formula, symmetry, system, theory, remark, result, measured
Zr3N4, "C2/m, #12", -, PBEsol, doubtful: two programs disagree under PBEsol, atomic volume 13 Å³/atom, Zr3N4 (I-43d): volume = 10.94 Å³/atom (diffraction)
chalcopyrite ZnGeAs2, "I-42d, #122", P = 2 GPa, LDA, -, min. optical phonon freq. at Γ (imag. as negative) 65.44 cm^-1, -
Sc3Zn2Ga, P-3m1, +1.6% biaxial strain in the (0001) plane, PET-OMat-S (machine-learned potential), -, energy relative to the unstrained structure 5.500 meV/atom; direction-averaged in-plane stress σ_ip (positive for tension) 2.828 GPa, -
BaMoO4, "P21/m, #11", -, PET-OMAD-S (machine-learned potential), -, isotropic shear modulus μ (Hill approximation) 13.94 GPa; Young's modulus E in the Hill approximation 37.11 GPa; polycrystalline Poisson's ratio ν (Hill average) 0.331; longitudinal wave velocity of the polycrystalline aggregate 3.389 km s⁻¹; aggregate shear-wave velocity V_S 1.703 km s⁻¹; elastic-constant Debye temperature T_D 220.6 K, "BaMoO4 (I41/a): Debye temperature = 295 K (calorimetric, relaxation calorimetry at very low temperatures)"